DFT results

| Formula | Symmetry | System | Theory | Remark | Result | measured |
|---|---|---|---|---|---|---|
| CoFe2Ni | Pmm2 | - | EAM (force field) | - | average volume per atom 11.3 Å³ per atom | - |
| CaCl2-type platinum dioxide | - | - | DFT (PBE) | - | theoretical energy gap 0.52 eV | PtO2 (P-3m1): band gap = 1.3 eV (film, optical) |
| VTa2NbO8 | Pm | - | r2SCAN meta-GGA | - | net magnetic moment μ 0.24 μ_B/atom | - |
| KBe2BO3F2 | R32 | under an applied pressure of 20 GPa | GW (G₀W₀@PBE) | - | theoretical energy gap 11.78 eV | KBe2BO3F2 (R32) at ambient pressure: optical gap = 8.45 eV (UV absorption edge) |
| rock-salt potassium chloride | - | - | PBE+D3(BJ) | - | theoretical energy gap 5.06 eV | band gap = 8.5 eV |
| LaB2 | I4/mmm | - | r2SCAN meta-GGA | - | crystallographic density Dx 4.599 g/cc; mean nearest-neighbour (NN) spacing 1.933 Å; cell length a 4.068 Å; c-axis length 7.005 Å; mean distance between the B site and its first-shell neighbors 1.531 Å | - |
| WMoS4 | Cm | -1.2% biaxial strain in the (100) plane | PBE+D3(BJ) | doubtful | electron effective mass 0.53 mₑ | - |
| hexagonal gallium nitride | - | under an applied pressure of 10 GPa | SevenNet-0 (machine-learned potential) | - | minimum optical phonon frequency ω_min at the Γ point (imaginary modes negative) 133.2 cm-1 | - |
| Ga4As3P | P-43m | - | CHGNet 0.3.0 (machine-learned potential) | - | K0 52 GPa | - |
| Ba2NiMoS6 | Fm-3m | - | AM05 | doubtful: it includes the strain energy of another functional's geometry | heat of formation -0.89 eV/atom | - |
| CdHgZn2Te4 | R3m | +1.5% (0001) biaxial strain | DFT (PBEsol) | - | strain-induced change in total energy 3.296 meV atom⁻¹; direction-averaged in-plane stress σip (positive for tension) 1.180 GPa | - |
| wurtzite ZnS | P63mc | - | r2SCAN meta-GGA | without LO-TO splitting | maximum zone-center phonon frequency (no LO-TO splitting) 343 cm-1 | ZnS (F-43m): highest zone-centre phonon = 277 cm⁻¹ (Raman scattering at room temperature) |